Within GGA-PBE, Sr2Nb2O7 (space group Cmc21) is found to have an optical permittivity ε_opt of 4.65.
Within r2SCAN+D4, CeAl2 (space group Fd-3m) is found to have a mean atomic volume of 21 A^3/atom. When it is measured, the volume is 21.74 Å³/atom (diffraction).
tetragonal BaC2 (space group I4/mmm) was studied in r2SCAN+D4, where its unit-cell edge length a equals 4.363 Å and its c-axis length equals 7.229 Å. In experiments on BaC2 (I4/mmm), a = 4.4, c = 7.06 Å (C11 type).
CuLa₃GeSe₇ (space group P6₃) was studied in HSE, where its theoretical band-gap energy equals 2.2 eV. In experiments on it, the band gap is 2.0 eV (hexagonal, approximate value).
Within CAM-B3LYP, SrCd2Sb2 (space group P-3m1) (on the r2SCAN+rVV10 structure) is found to have a theoretical min. direct gap of 2.72 eV.
Within AFQMC, under hydrostatic pressure, zinc-blende beryllium telluride (using the r²SCAN-relaxed structure) (remark: in a supercell of 8 atoms, carried to the infinite crystal by the RPA) is found to have a bulk elastic modulus of 62 GPa. Experiment gives it a bulk modulus of 66.8 GPa (zinc blende (B3), powder, 300 K).
Within GGA-PBEsol, Ba2YGaTe5 (space group Cmc21) is found to have a ΔEf of -1.3 eV per atom.
Within SCAN, CsCl-type caesium bromide is found to have a mean atomic volume of 40 A^3/atom.
Within r2SCAN+D4, CuPbAsS₃ (space group Pmn2₁) is found to have a mean atomic volume of 23 A^3/atom. Experimentally, it has a volume of 22.44 Å³/atom (diffraction).
Within PBE0, defect chalcopyrite mercury gallium sulfide is found to have a unit-cell edge length a of 5.592 Å and a c-axis length of 10.311 Å. Experiment gives it a = 5.507, c = 10.23 Å (defect chalcopyrite, 298 K).
Within r2SCAN+D3, Fe₁₄Y₂B (space group P4₂/mnm) is found to have a longitudinal sound speed of 6.08 km/s, a transverse speed of sound of 3.40 km/s and a characteristic Debye temperature Θ of 476 K. As measured, Fe14Y2B (P42/mnm) has a Debye temperature of 429 K (298 K).
Within BLYP, rock-salt columbium carbide (space group Fm3̄m) (remark: without LO-TO splitting) is found to have a maximum zone-center phonon frequency (no LO-TO splitting) of 473 1/cm. Experiment gives it a zone-centre TO phonon of 17 THz (zone-centre optical mode, TO and LO not distinguished).
scheelite-type zirconium orthogermanate was studied in optB88-vdW, where its unit-cell edge length a equals 4.904 Å and its c-axis length equals 10.653 Å. In experiments on it, a = 4.87, c = 10.57 Å (scheelite type).
alpha-tellurium(IV) oxide (space group P4₁2₁2) (using the r²SCAN-relaxed structure) was studied in r2SCAN0, where its theoretical band-gap energy equals 5.2 eV. In the lab, it shows an optical gap of 3.75 eV (α).
strontium boride (space group Pm3̄m) was studied in r2SCAN-L, where its theoretical band-gap energy equals 0.0 eV. Measurements on SrB6 (Pm-3m) find a band gap of 1.15 eV (cubic hexaboride, single crystal, ARPES).
chromic fluoride (space group R3̄c) was studied in vdW-DF-cx, where its net spin moment equals 0.8 Bohr magnetons per atom.